Task: estimate the r²SCAN+D3(BJ) result for Sn incorporated on the Cu sublattice (SnCu) in monoclinic CuO₂F₂ (C2/m) (25% Sn).
Answer: largest spin moment on one atom 0.656 μB

Task: estimate the GGA-PBEsol result for a (100)-cut slab of GdVO₄ (about 7 Å thick).
Answer: largest spin moment on one atom 6.855 μB

Task: estimate the rVV10 result for triclinic FeCl₃ (P1).
Answer: largest spin moment on one atom 3.566 μB
In the lab, FeCl3 (R-3) shows an ordered moment of 4.3 μB (for Fe, at 4.2 K, by neutron diffraction).

Q: What does r²SCAN give for the (010) surface of TlNi3O6 (C2/m) (12.7 Å film)?
A: The largest spin moment on one atom is 0.816 μB.